Calculated properties

Within PBEsol+SOC, a substitutional Mn impurity at the Ru site (MnRu) in RuPd7 (Fm-3m, no. 225) (1 in 4) is found to have an electronic density of states near the Fermi level (within about 0.4 eV) of 1.520 states/eV per atom, a largest atomic spin magnetic moment of 3.800 μ_B and a largest single-atom μ_orb (magnitude) of 0.024 μ_B.
Within r2SCAN+rVV10+SOC, neutral antisite Rh on the vanadium sublattice (Rh(V)) (next to 8 V) in V8Rh (I4/mmm, no. 139) (27-atom cell) is found to have an electronic density of states near the Fermi level (within about 0.4 eV) of 0.955 states/eV per atom.
The (010) facet of YWO4 (Cmmm, no. 65) (13.8 Å film) was studied in MACE-MPA-0 (machine-learned potential), where its γ_surf equals 0.64 J m⁻².
Within r2SCAN, UCu2Si2 (I4/mmm, no. 139) is found to have an atomic volume of 15.9 Å³ per atom. In experiments on UCu2Si2 (I4/mmm), the volume is 15.75 Å³/atom (diffraction).
Within PBEsol, a thin film exposing the (100) face of Zr2ZnAl (about 11 Å thick ({110} on the underlying tetragonal axes), with Tl for the outermost Al) is found to have an average distance from each atom to its closest neighbor of 2.886 angstrom, a z_max − z_min of the atomic positions of 9.081 angstrom and a minimum distance d_min from a substitution site to any atom in the rest of the slab of 3.019 angstrom.
Within LDA, the (100) facet of TaNbSn (I4mm, no. 107) (7.0 Å film) (remark: doubtful: it includes the strain energy of another functional's geometry) is found to have a γ_surf of 2.42 J m⁻².
Within PBEsol, RbBeI3 (C2/m) is found to have a shear modulus (VRH average) of 4.74 GPa, a VRH Young's modulus of 12.14 GPa, a ν (Hill average) of 0.280, a speed of sound (longitudinal, polycrystalline) of 1.926 km s⁻¹ and a polycrystalline transverse sound velocity of 1.064 km s⁻¹.
Within PBEsol, Ti4Ru8SnGe3 (Pm-3m, no. 221) is found to have a formation energy per atom of -0.67 eV atom⁻¹.